Task: estimate the vdW-DF2 result for BaSr2La3N3O3 in Cm.
Answer: E<sub>mix</sub> (ref. BaLaNO and SrLaNO, both R3m) 6.052 meV/atom

Task: estimate the MVS result for ordered Sb<sub>2</sub>Se<sub>0.5</sub>Te<sub>2.5</sub> in C2/m, No. 12.
Answer: N(E) within ~0.2 eV of E<sub>F</sub> 0.104 states/eV per atom

Q: What does r²SCANh give for MgSbO<sub>2</sub>F in P2<sub>1</sub>/m, No. 11 (uniaxial strain ∥ [001]: +1%)?
A: The calculated smallest direct gap is 4.876 eV.

Q: What does PET-MAD-S 1.6 (machine-learned potential) give for tetragonal double perovskite strontium zinc tungstate?
A: The volume is 12.5 Å³ per atom.
Measurements on Sr2ZnWO6 (Fm-3m) find a volume of 12.59 Å³/atom (diffraction).

Q: What does r²SCAN give for K2ZnGeCl6 in R3 (remark: doubtful: two programs disagree under PBEsol)?
A: The c-axis lattice parameter is 21.11 Å.

Q: What does r²SCAN+rVV10 give for δ-AuSn?
A: The volume is 22.6 Å³ per atom.
As measured, it has a volume of 22.35 Å³/atom (diffraction).

Q: What does GGA-PBEsol give for BaCN<sub>2</sub> (barium cyanamide) in R-3m, No. 166 (+1% biaxial strain in (0001), no Poisson relaxation)?
A: The energy difference ΔE with respect to the unstrained lattice is 1.019 meV/atom and the mean in-plane normal stress in the tension-positive convention is 1.044 GPa.

Task: estimate the MACE-MPA-0+D3(BJ) (machine-learned potential) result for CdAlSbSe in R3m, No. 160 (-2% isotropic strain within the (0001) plane) (remark: without LO-TO splitting).
Answer: highest optical phonon frequency at Γ 335 cm^-1

Q: What does AM05 give for Hf<sub>3</sub>TiRh<sub>4</sub>Bi<sub>4</sub> in P-43m, No. 215?
A: The harmonic mean of the directional hole effective masses is 0.348 mₑ, the isotropic shear modulus μ (Hill approximation) is 53.71 GPa, the aggregate Young's modulus Y (VRH) is 142.8 GPa, the C11 is 215.1 GPa and the C12 is 101.8 GPa.

Task: estimate the r²SCAN result for Nb<sub>5</sub>Pd in Cmmm, No. 65 (-1% isotropic strain within the (010) plane).
Answer: N(E) within ~0.2 eV of E<sub>F</sub> 0.830 states/eV per atom, energy difference ΔE with respect to the unstrained lattice 2.859 meV/atom and mean in-plane normal stress in the tension-positive convention -2.650 GPa

Task: estimate the r²SCAN result for AlB<sub>3</sub>As<sub>2</sub>P<sub>2</sub> in Fmm2, No. 42.
Answer: m<sub>e</sub>* 0.33 mₑ

Task: estimate the EAM (force field) result for FePd2Cu in P4/mmm.
Answer: C44 76.76 GPa, Poisson's ratio from the Hill-averaged bulk and shear moduli 0.369, longitudinal wave velocity of the polycrystalline aggregate 4.706 km s⁻¹, v<sub>t</sub> (polycrystal) 2.145 km s⁻¹ and θ<sub>D</sub> from the mean sound velocity 303.0 K